Computed values

Q: What does PBEsol give for RuAg3 (space group Cmmm, #65)?
A: The formation energy is 0.4 eV atom⁻¹.

Q: What does r2SCAN give for tin(II) telluride (space group P-6m2, #187) (remark: doubtful: it includes the strain energy of another functional's geometry)?
A: The formation energy is -0.1 eV atom⁻¹.
In experiments on SnTe (NaCl structure (B1), Fm-3m), the formation enthalpy is -61.2 kJ/mol (298 K).

Task: estimate the r2SCAN+rVV10 result for BaGa2Al2 (space group C2/m, #12) (remark: doubtful: it includes the strain energy of another functional's geometry).
Answer: formation energy -0.4 eV atom⁻¹

Q: What does LDA give for tetradymite-type Sb2SeTe2 (space group R-3m, #166)?
A: The formation energy is -0.2 eV atom⁻¹.

Task: estimate the r2SCAN result for Zr4TiO10 (space group Immm, #71).
Answer: formation energy -3.5 eV atom⁻¹

Task: estimate the PW91 result for Cd3In2GeO8 (space group Cm) (remark: doubtful: it includes the strain energy of another functional's geometry).
Answer: formation energy -1.3 eV atom⁻¹

Task: estimate the r2SCAN result for Be3Ga (space group P-6m2).
Answer: formation energy 0.4 eV atom⁻¹

Q: What does PBE give for BaSrNiO3 (space group Imm2, #44) (remark: doubtful: it includes the strain energy of another functional's geometry)?
A: The formation energy is -2.0 eV atom⁻¹.

Task: estimate the PBE result for an isolated sheet of SbVTe4.
Answer: formation energy -0.1 eV atom⁻¹

Task: estimate the SevenNet-0 (machine-learned potential) result for cubic perovskite BTO.
Answer: formation energy -3.1 eV atom⁻¹
Experiment gives BaTiO3 (P4mm) a formation enthalpy of -1660 kJ/mol (298 K, Barin's thermochemical tables).

Q: What does PBE give for Cr3Ga (space group Pm-3n, #223) (remark: doubtful: it includes the strain energy of another functional's geometry)?
A: The formation energy is 0.0 eV atom⁻¹.
Measurements on it find a formation enthalpy of -47.2 kJ/mol, or -0.1223 eV/atom (powder, 298 K, direct synthesis calorimetry).

Task: estimate the PW91 result for VW (space group R-3m, #166) (remark: doubtful: it includes the strain energy of another functional's geometry).
Answer: formation energy 0.3 eV atom⁻¹

Task: estimate the PBEsol result for MgZn2S3 (space group Imm2, #44).
Answer: formation energy -1.0 eV atom⁻¹

Task: estimate the PBEsol result for PtCuGa (space group F-43m, #216).
Answer: formation energy -0.1 eV atom⁻¹

Task: estimate the LDA result for InGa3Se4 (space group P3m1).
Answer: formation energy -0.5 eV atom⁻¹

Q: What does SevenNet-l3i5 (machine-learned potential) give for WHfSTe3 (space group P-3m1, #164) (remark: doubtful: it includes the strain energy of another functional's geometry)?
A: The formation energy is -0.6 eV atom⁻¹.

Task: estimate the AM05 result for Hg6SSe5 (space group P3m1, #156).
Answer: formation energy -0.3 eV atom⁻¹

Task: estimate the MS2 result for Al4P3As (space group Pm, #6) (remark: doubtful: it includes the strain energy of another functional's geometry).
Answer: formation energy -0.7 eV atom⁻¹

Task: estimate the PBE result for YCd4BiO4 (space group P4/mmm, #123).
Answer: formation energy -1.2 eV atom⁻¹

Task: estimate the PBE+D2 result for In3P2Sb (space group P3m1, #156) (remark: doubtful: it includes the strain energy of another functional's geometry).
Answer: formation energy 0.1 eV atom⁻¹

Q: What does PBE+U give for InFe3Ga2O9 (space group Cmcm, #63)?
A: The formation energy is -1.9 eV atom⁻¹.

Q: What does r2SCAN give for NbW2C3 (space group P3m1, #156) (ordered P3m1 structure with 17% unlike-atom pairs)?
A: The formation energy is 0.3 eV atom⁻¹.

Q: What does PBE give for Mo2SSe3 (space group P3m1, #156) (remark: doubtful: it includes the strain energy of another functional's geometry)?
A: The formation energy is -0.7 eV atom⁻¹.

Q: What does MACE-MPA-0 (machine-learned potential) give for YGa5N6 (space group Cm, #8)?
A: The formation energy is -0.6 eV atom⁻¹.

Q: What does PBE give for Ti7Ru3Al4 (space group P4mm, #99)?
A: The formation energy is -0.5 eV atom⁻¹.

Task: estimate the PBEsol result for Cd3ZnS3Se (space group P3m1, #156).
Answer: formation energy -0.6 eV atom⁻¹

Task: estimate the MACE-MPA-0 (machine-learned potential) result for MgBa2TeO6 (space group Fm-3m).
Answer: formation energy -2.4 eV atom⁻¹

Task: estimate the PBEsol result for HfSnS4 (space group Imma, #74).
Answer: formation energy -1.0 eV atom⁻¹

Task: estimate the r2SCAN result for SrMgS2 (space group P4/mmm).
Answer: formation energy -1.9 eV atom⁻¹

Q: What does LDA give for VCrB7C (space group Pm, #6) (remark: doubtful: it includes the strain energy of another functional's geometry)?
A: The formation energy is -0.2 eV atom⁻¹.

Task: estimate the PBEsol result for Na6Cl5I (space group Cmmm).
Answer: formation energy -1.7 eV atom⁻¹

Task: estimate the PBE+D3 result for In3GaSb4 (space group P-43m, #215).
Answer: formation energy -0.1 eV atom⁻¹